{"compound": "ordered W0.5Mo0.5Se2", "space_group": "P-6m2", "system": "neutral interstitial selenium, 24-atom cell, from the pure elements", "method": "MACE-MPA-0 (machine-learned potential)", "remark": "doubtful: it includes the strain energy of another functional's geometry", "defect formation energy [eV]": 3.35}
{"compound": "nickel orthotitanate (Ni2TiO4)", "space_group": "Fd-3m", "system": "aluminum at the titanium position, 12.5% Al", "method": "DFT-PBEsol", "largest local spin magnetic moment μ_spin [μ_B]": 1.461}
{"compound": "CsLiTeO4", "space_group": "I-4", "method": "PBE+D3(BJ)", "remark": "doubtful: it includes the strain energy of another functional's geometry", "E_form [eV/atom]": -1.26}
{"compound": "Al", "space_group": "Fm-3m", "system": "Pb substituting for Al, 1.85% Pb", "method": "DFT (r2SCAN)", "average DOS within approximately ±0.4 eV of the Fermi level [states/eV per atom]": 0.347}
{"compound": "CoNiSi4", "space_group": "P4/mmm", "system": "neutral hydrogen interstitial, 24-atom cell", "method": "RPBE", "average DOS within approximately ±0.4 eV of the Fermi level [states/eV per atom]": 0.161}
{"compound": "TaNbC2", "space_group": "R-3m", "system": "(11-20) surface, 9.5 Å film", "method": "PET-OMat-S (machine-learned potential)", "γ_surf [J m-2]": 2.81}
{"compound": "hexagonal zinc sulfide (10-10) surface", "system": "10.0 Å film", "method": "LAK", "VBM depth below vacuum [eV]": 6.38, "lab value": "ZnS (phase not stated): ionisation energy 7.5 eV"}
{"compound": "ordered In0.75Ga0.25P (010) surface", "space_group": "Cm", "system": "10.2 Å film", "method": "r2SCAN+rVV10", "EA [eV]": 4.12}
{"compound": "KO3Br", "space_group": "R3m", "method": "PBE+D4", "cell volume per atom [Å^3/atom]": 17.4, "lab value": "volume 16.95 Å³/atom (diffraction)"}
{"compound": "ordered Ga0.5Al0.5N (11-20) surface", "space_group": "R-3m", "system": "5.9 Å film", "method": "DFT (LDA)", "remark": "doubtful: it includes the strain energy of another functional's geometry", "γ_surf [J m-2]": 2.55}
{"compound": "LuN", "space_group": "Fm-3m", "method": "DFT-PBE", "remark": "doubtful", "E_form [eV/atom]": -1.91, "lab value": "formation enthalpy -72.2 kcal/mol (NaCl type)"}
{"compound": "ordered HfS0.5Se1.5", "space_group": "C2/m", "system": "ultrathin sheet, 2 layers", "method": "DFT (r2SCAN)", "VBM depth below vacuum [eV]": 5.90}
{"compound": "titanium disulfide (TiS2)", "space_group": "P-3m1", "system": "arsenic at the sulfur position, 1 in 18", "method": "PBE+D3(BJ)", "average DOS within approximately ±0.4 eV of the Fermi level [states/eV per atom]": 0.296}
{"compound": "Mg2CdO3", "space_group": "Immm", "system": "(010) surface, 8.9 Å film", "method": "DFT-PBEsol", "average nearest-neighbor distance [Å]": 2.141, "slab thickness between the outermost nuclei [Å]": 6.886, "shortest interatomic contact [Å]": 2.087}
{"compound": "ordered MoS0.5Se1.5", "space_group": "P-6m2", "system": "antimony at the molybdenum position (site 1 of 3), 1 in 12", "method": "PBE+D3(BJ)", "substitutional energy [eV]": 4.40}
{"compound": "PtCu2", "space_group": "Immm", "method": "revPBE", "average DOS within approximately ±0.4 eV of the Fermi level [states/eV per atom]": 0.466}
{"compound": "zinc-blende GaSb", "space_group": "F-43m", "method": "MACE-MPA-0+D3(BJ) (machine-learned potential)", "cell volume per atom [Å^3/atom]": 28.7}
{"compound": "alpha-copper metavanadate (100) surface", "space_group": "P-1", "system": "10.0 Å film", "method": "DFT (LDA)", "computed energy band gap [eV]": 0.00}
{"compound": "Cs3V2CrF12", "space_group": "Amm2", "method": "DFT-PBEsol", "magnetization M [Bohr magnetons per atom]": 0.39}
{"compound": "In2TeS", "space_group": "Pmn21", "system": "(100) surface, 4.2 Å film", "method": "RPBE", "EA [eV]": 4.18}
{"compound": "Cs2ZrPAs (100) surface", "space_group": "Immm", "system": "10.4 Å film", "method": "DFT-PBE", "average DOS within approximately ±0.2 eV of the Fermi level [states/eV per atom]": 0.871}
{"compound": "GeSb2Se4", "space_group": "R3m", "system": "ultrathin sheet, 1 layer", "method": "DFT (LDA)", "E_form [eV/atom]": -0.17}
{"compound": "aluminum nitride (AlN)", "system": "thin (11-20)-oriented layer, about 11 Å thick, with In for the outermost Al", "method": "DFT-PBE", "VBM depth below vacuum [eV]": 5.05}
{"compound": "zirconia (ZrO2)", "space_group": "P42/nmc", "system": "(100) face, 9.0 Å film", "method": "DFT (LDA)", "VBM depth below vacuum [eV]": 5.46}
{"compound": "FeNiCu", "space_group": "P3m1", "method": "DFT-PBEsol", "lattice constant a [Å]": 2.483, "cell parameter along the c axis [Å]": 6.150}
{"compound": "NaBiSSe (11-20) surface", "space_group": "R3m", "system": "8.2 Å film", "method": "DFT-PBEsol", "γ_surf [J m-2]": 0.44}
{"compound": "sodium hydroxide (NaOH)", "space_group": "Pbcm", "system": "neutral vacancy on the oxygen sublattice, 24-atom cell, from the pure elements", "method": "DFT-PBEsol", "defect formation energy [eV]": 3.76}
{"compound": "lead selenide (PbSe)", "space_group": "Cmcm", "system": "ultrathin sheet, 1 layer", "method": "optB88-vdW", "energy of cleavage [J m-2]": 0.45}
{"compound": "LuScO2Br2", "space_group": "P4mm", "system": "ultrathin sheet, 1 layer", "method": "PBE+D3(BJ)", "remark": "doubtful", "EA [eV]": 3.81}
{"compound": "half-Heusler LuPtBi", "space_group": "F-43m", "method": "DFT-PBE", "cell volume per atom [Å^3/atom]": 24.8}
{"compound": "D022 vanadium trialuminide", "system": "silicon at the aluminum position (site 2 of 2), 1 in 27", "method": "SevenNet-l3i5 (machine-learned potential)", "substitutional energy [eV]": -0.12}
{"compound": "MgCdZnO3", "space_group": "P3m1", "method": "DFT-PBEsol", "computed energy band gap [eV]": 0.52}